First-principles data

At the PBEsol level, tetragonal yttrium indium nitride (YInN2) (space group P4/mmm, No. 123) shows a shear modulus (Hill average) of 106.9 GPa, a Young's modulus (Hill average) of 263.3 GPa, an elastic constant C11 of 314.6 GPa, an elastic constant C12 of 78.36 GPa, an elastic constant C13 of 95.82 GPa and an elastic constant C33 of 301.2 GPa.
According to MACE-MPA-0 (machine-learned potential), ScPb2SbO6 (space group P4/mmm) has a shear modulus (Hill average) of 79.20 GPa, a Young's modulus (Hill average) of 200.4 GPa, an elastic constant C11 of 242.4 GPa, an elastic constant C12 of 97.73 GPa, an elastic constant C13 of 86.62 GPa and an elastic constant C33 of 253.8 GPa.
At the ADP (force field) level, fcc Cu shows a shear modulus (Hill average) of 47.88 GPa, a Young's modulus (Hill average) of 128.9 GPa, an elastic constant C11 of 171.3 GPa, an elastic constant C12 of 124.0 GPa, an elastic constant C44 of 76.50 GPa and a Poisson's ratio (Hill average) of 0.346. As measured, it has a shear modulus of 48.3 GPa (293 K, isotropic aggregate), a Young's modulus of 120 GPa (fcc), a C11 of 169 GPa (cubic, single crystal, 298 K, adiabatic), a C12 of 123 GPa (fcc, single crystal, 298 K), a C44 of 75.7 GPa (fcc) and a Poisson's ratio of 0.34 (fcc, 298 K).
According to SevenNet-l3i5 (machine-learned potential), rock-salt NbC has a shear modulus (Hill average) of 167.0 GPa, a Young's modulus (Hill average) of 421.9 GPa, an elastic constant C11 of 652.4 GPa, an elastic constant C12 of 119.2 GPa, an elastic constant C44 of 120.9 GPa and a Poisson's ratio (Hill average) of 0.263. In the lab, it shows a shear modulus of 188 GPa (B1, 300 K), a Young's modulus of 580 GPa, a C11 of 620 GPa (rock salt, single crystal), a C12 of 200 GPa (rock salt, single crystal), a C44 of 150 GPa (rock salt, single crystal) and a Poisson's ratio of 0.21 (fcc).
At the PET-OMAD-S (machine-learned potential) level, hexagonal ZnSiN2 (space group P-6m2, No. 187) shows a shear modulus (Hill average) of 74.28 GPa, a Young's modulus (Hill average) of 199.4 GPa, an elastic constant C11 of 279.8 GPa, an elastic constant C12 of 206.1 GPa, an elastic constant C13 of 150.1 GPa and an elastic constant C33 of 323.6 GPa.
At the PET-OMat-S (machine-learned potential) level, monoclinic Ni-Sn-Bi compound Ni3Sn2Bi2 (space group C2/m, No. 12) shows a shear modulus (Hill average) of 31.50 GPa, a Young's modulus (Hill average) of 83.56 GPa, a Poisson's ratio (Hill average) of 0.326, a longitudinal speed of sound in a polycrystal of 3.496 km/s, a transverse speed of sound in a polycrystal of 1.775 km/s and an elastic Debye temperature of 219.2 K.
At the PET-OMat-S (machine-learned potential) level, hexagonal Co-Pt-Cu compound CoPtCu6 (space group P-6m2, No. 187) shows a shear modulus (Hill average) of 49.30 GPa, a Young's modulus (Hill average) of 133.5 GPa, an elastic constant C11 of 227.1 GPa, an elastic constant C12 of 133.2 GPa, an elastic constant C13 of 100.0 GPa and an elastic constant C33 of 254.4 GPa.
According to PET-OMat-S (machine-learned potential), orthorhombic tantalum titanium molybdenum oxide (Ta2TiMoO8) (space group Imm2, No. 44) has a shear modulus (Hill average) of 85.12 GPa and a Young's modulus (Hill average) of 223.2 GPa.
According to PET-OMat-S (machine-learned potential), tetragonal Ru4GeP (space group P4mm, No. 99) has a shear modulus (Hill average) of 86.21 GPa, a Young's modulus (Hill average) of 229.3 GPa, an elastic constant C11 of 320.9 GPa, an elastic constant C12 of 143.5 GPa, an elastic constant C13 of 161.3 GPa and an elastic constant C33 of 491.4 GPa.
At the PET-MAD-S 1.6 (machine-learned potential) level, cubic zinc cadmium telluride (Zn3CdTe4) (space group P-43m, No. 215) shows a shear modulus (Hill average) of 19.95 GPa, a Young's modulus (Hill average) of 52.04 GPa, an elastic constant C11 of 61.28 GPa, an elastic constant C12 of 35.89 GPa, an elastic constant C44 of 27.01 GPa and a Poisson's ratio (Hill average) of 0.304.
At the SevenNet-l3i5 (machine-learned potential) level, cubic strontium tungsten rhenium oxide (Sr2WReO6) (space group Fm-3m, No. 225) shows a shear modulus (Hill average) of 29.34 GPa, a Young's modulus (Hill average) of 83.21 GPa, an elastic constant C11 of 240.3 GPa, an elastic constant C12 of 133.1 GPa, an elastic constant C44 of 19.14 GPa and a Poisson's ratio (Hill average) of 0.418.
According to PET-OMat-S (machine-learned potential), orthorhombic AlGa3AsP2Sb (space group Amm2, No. 38) has a shear modulus (Hill average) of 38.80 GPa, a Young's modulus (Hill average) of 96.45 GPa, a highest zone-centre vibration of the computed cell of 396.9 cm⁻¹ and an energy relative to the Pmm2 order of -10.10 meV/atom.
At the LDA level, orthorhombic TiSnSrBaO6 (space group Pmm2, No. 25) shows a shear modulus (Hill average) of 98.61 GPa, a Young's modulus (Hill average) of 246.6 GPa, a Poisson's ratio (Hill average) of 0.251, a longitudinal speed of sound in a polycrystal of 6.811 km/s and a transverse speed of sound in a polycrystal of 3.929 km/s.
At the PET-OMat-S (machine-learned potential) level, rhombohedral TiSiC2 (space group R3m, No. 160) shows a shear modulus (Hill average) of 66.56 GPa, a Young's modulus (Hill average) of 176.9 GPa, an elastic constant C11 of 315.5 GPa, an elastic constant C12 of 99.16 GPa, an elastic constant C13 of 92.91 GPa and an elastic constant C33 of 347.7 GPa.
At the PET-OMat-S (machine-learned potential) level, RhCuSbAs (space group P3m1) shows a shear modulus (Hill average) of 18.29 GPa, a Young's modulus (Hill average) of 51.76 GPa, an elastic constant C11 of 129.6 GPa, an elastic constant C12 of 91.36 GPa, an elastic constant C13 of 76.34 GPa and an elastic constant C33 of 171.7 GPa.
At the MACE-MPA-0 (machine-learned potential) level, cubic copper bromide (CuBr) (space group Fm-3m, No. 225) shows a shear modulus (Hill average) of 11.05 GPa, a Young's modulus (Hill average) of 30.69 GPa, an elastic constant C11 of 55.34 GPa, an elastic constant C12 of 41.16 GPa, an elastic constant C44 of 14.88 GPa and a Poisson's ratio (Hill average) of 0.389.
At the PW91 level, LaH2F (space group P6/mmm) shows a shear modulus (Hill average) of 22.71 GPa, a Young's modulus (Hill average) of 60.06 GPa, an elastic constant C11 of 104.3 GPa, an elastic constant C12 of 28.70 GPa and an elastic constant C13 of 9.01 GPa.
At the PET-MAD-S 1.6 (machine-learned potential) level, hexagonal zirconium aluminum nitride (Zr4AlN3) (space group P63/mmc, No. 194) shows a shear modulus (Hill average) of 112.4 GPa, a Young's modulus (Hill average) of 274.2 GPa, an elastic constant C11 of 312.1 GPa, an elastic constant C12 of 90.22 GPa, an elastic constant C13 of 102.0 GPa and an elastic constant C33 of 261.3 GPa.
At the PBE level, trigonal ZrSiC2 (space group P3m1, No. 156) shows a shear modulus (Hill average) of 35.22 GPa, a Young's modulus (Hill average) of 98.42 GPa, an elastic constant C11 of 271.3 GPa, an elastic constant C12 of 92.49 GPa and an elastic constant C13 of 93.13 GPa.
At the PET-OMat-S (machine-learned potential) level, K2Hg3Sn2S8 (space group C2) shows a shear modulus (Hill average) of 5.83 GPa, a Young's modulus (Hill average) of 15.36 GPa, a Poisson's ratio (Hill average) of 0.318, a longitudinal speed of sound in a polycrystal of 2.244 km/s, a transverse speed of sound in a polycrystal of 1.159 km/s and an elastic Debye temperature of 124.4 K.
At the r2SCAN+D3(BJ) level, B1 CaO shows a shear modulus (Hill average) of 84.87 GPa, a Young's modulus (Hill average) of 206.2 GPa, an elastic constant C11 of 246.9 GPa, an elastic constant C12 of 57.51 GPa and an elastic constant C44 of 78.88 GPa. In the lab, it shows a shear modulus of 81 GPa, a Young's modulus of 181 GPa (polycrystal, 273 K), a C11 of 221.89 GPa (rock salt, 298 K, sound velocities), a C12 of 59 GPa (NaCl type, single crystal, 298 K, adiabatic) and a C44 of 80.6 GPa (lime, single crystal, 298 K).
At the MACE-MPA-0 (machine-learned potential) level, monoclinic Ta2TiGe2Si4 (space group C2, No. 5) shows a shear modulus (Hill average) of 131.9 GPa, a Young's modulus (Hill average) of 324.1 GPa, a Poisson's ratio (Hill average) of 0.229, a longitudinal speed of sound in a polycrystal of 6.723 km/s, a transverse speed of sound in a polycrystal of 3.988 km/s and an elastic Debye temperature of 535.0 K.
At the SevenNet-0 (machine-learned potential) level, orthorhombic HfGeSi2O8 (space group Pmmm, No. 47) shows a shear modulus (Hill average) of 126.7 GPa, a Young's modulus (Hill average) of 323.9 GPa, a Poisson's ratio (Hill average) of 0.278, a longitudinal speed of sound in a polycrystal of 8.134 km/s, a transverse speed of sound in a polycrystal of 4.508 km/s and an elastic Debye temperature of 702.0 K.
According to MACE-MPA-0 (machine-learned potential), tetragonal Mn-Co-Pd-Ni compound MnCoPd3Ni3 (space group P-4m2, No. 115) (remark: not the ground state) has a shear modulus (Hill average) of 74.01 GPa, a Young's modulus (Hill average) of 193.8 GPa, an elastic constant C11 of 226.9 GPa, an elastic constant C12 of 149.4 GPa, an elastic constant C13 of 134.1 GPa and an elastic constant C33 of 237.5 GPa.